Within r²SCAN, SbTaO4 (I41/a) is found to have a volume of 12.7 Å³ per atom. When SbTaO4 (Pnna) is measured, the volume is 13.37 Å³/atom (diffraction).

BeCN2 (I-4m2, No. 119) was studied in r2SCAN-L, where its electron effective mass equals 0.78 electron masses.

Within HSE06, ordered Sn0.1Si0.9 (I-4, No. 82) (on the lattice of GeSi9) is found to have a theoretical band gap of 1.09 eV.

Within OFR2, Al2Mg6Sr (P4/mmm, No. 123) is found to have a density of states within about 0.2 eV of the Fermi level of 0.388 states/eV per atom.